First-principles data

## Cu2BeSiTe4 (space group I-42m)
HSE06+D3 results
volume: 23.9 Å³ per atom

## strontium iridium oxide Sr₃IrO₆ (space group P2₁/c, monoclinic), (100) surface plane
r²SCAN results
remark: perhaps lowered by a distortion
surface energy: 1.08 J/m²

## thorium rhodium arsenide ThRh₂As (space group P2₁/c, monoclinic), (10-1) surface plane
r²SCAN results
adsorption energy of whole CH4 in r2SCAN: -0.24 eV

## cobalt tantalum sulfide CoTa₃S₆ (space group P6₃22, hexagonal), (0001) surface plane
RPBE results
adsorption energy of whole H2O in RPBE: -0.64 eV

## holmium erbium iron boride HoErFeB₆ (space group Pbam, orthorhombic)
r²SCAN+rVV10 results
formation energy: -0.69 eV per atom

## Au-Ga-Al compound Au₃GaAl₈ (space group Pm-3m, cubic)
revTPSS results
density: 6.71 g/cm³
states at Fermi level: 0.26 per eV per atom

## Ge1 Hf1 O9 Sr3 Ti1 (space group P3m1, trigonal)
r²SCAN results
formation energy: -3.19 eV per atom

## barium aluminum telluride BaAl₂Te₄ (space group P2/m, monoclinic), (012) surface plane
r²SCAN+rVV10 results
surface energy: 0.43 J/m²

## bismuth tin selenide BiSn₅Se₆ (space group C2/m, monoclinic)
rev-vdW-DF2 results
formation energy: -0.41 eV per atom

## Pt3In5 (space group P4/nmm)
r²SCAN results
volume: 20.9 Å³ per atom

## manganese rhodium gold silicide Mn₅Rh₄Au₄Si (space group Cmmm, orthorhombic)
r²SCAN results
remark: the magnetic order is undecided
net magnetic moment: 0.00 μB per atom

## Al1 C1 K1 S6 Si3 (space group R3m, rhombohedral)
evGW0 from r²SCAN results
least direct gap by evGW0: 3.61 eV

## cubic arsenious oxide, F_{O} center
the study of a defect (r²SCAN+rVV10, against HSE06's band edges) results
defect's formation energy in mid-gap, under the growth that favours it: 0.79 eV

## silver gold scandium oxide AgAu₂Sc₃O₆ (space group C2/m, monoclinic)
r²SCAN results
net magnetic moment: 0.00 μB per atom

## Ta8W7As4 (space group I4/mmm)
r²SCAN results
volume: 17.1 Å³ per atom

## Ag1 As2 Cd2 Se6 Tl1 (space group I-42m, tetragonal)
HSE06 results
calculated band gap: 1.84 eV

## protactinium tantalum carbide PaTaC₂ (space group Pnma, orthorhombic)
r²SCAN results
bulk modulus: 252 GPa

## Be2BPN4 (space group Pc)
TASK results
calculated excess of the least direct gap over the band gap in TASK: 0.00 eV

## Ge1 S3 Tl4 (space group P2₁/m, monoclinic)
vdW-DF3-opt2 results
volume: 29.1 Å³ per atom

## half-Heusler MnIrSb (space group F-43m)
r²SCAN results
remark: the magnetic order is undecided
net magnetic moment: 1.15 μB per atom
measured: saturation moment per atom 1.27 μB (C1_b half-Heusler)

## Cs8Mo3AsO16 (space group P-1), no spin
r²SCAN+U results
volume: 23.2 Å³ per atom

## CrB-type ThCo
r²SCAN+rVV10 results
density: 12.02 g/cm³
energy above competing phases: -56 meV/atom
cohesive energy: 5.84 eV/atom
states at Fermi level: 0.63 per eV per atom

## tetra-auricupride (CuAu)
r²SCAN results
shear modulus: 31 GPa
Young's modulus: 86 GPa
measured: CuAu (fcc, Fm-3m): Young's modulus 102.97 GPa (polycrystal)

## Cr5B3 (space group I4/mcm), (211) surface, no spin
r²SCAN results
surface energy: 3.84 J/m²

## chromium rhodium telluride CrRh₂Te₄ (space group C2/m, monoclinic), (20-1) surface plane, slab: large
r²SCAN results
adsorption energy of H by r2SCAN: -0.13 eV

## rhodium tin sulfide Rh₂Sn₃S₃ (space group R-3, rhombohedral)
HSE06 results
calculated band gap: 1.00 eV

## Lu2 O12 Si3 Sr3 (space group Ia-3d, cubic), site: Sr
PBEsol ΔSCF, scaled to measurement results
estimated energy of Ce³⁺'s lowest 4f-5d absorption: 2.57 eV

## UB6O12 (space group P21/c)
r²SCAN results
net magnetic moment: 0.00 μB per atom

## PbHg6Al8Te20 (space group P1)
r²SCAN+rVV10 results
volume: 32.7 Å³ per atom

## Ca-Sn compound CaSn (space group Cmcm, orthorhombic), (111) surface plane
PBEsol results
work function: 3.69 eV

## rubidium lanthanum selenide RbLaSe₂ (space group R-3m, rhombohedral), (10-11) surface plane
r²SCAN+rVV10 results
surface energy: 0.61 J/m²

## F5 H6 Mg1 N3 Sr1 Zn2 (space group P1, triclinic)
r²SCAN results
bulk modulus: 21 GPa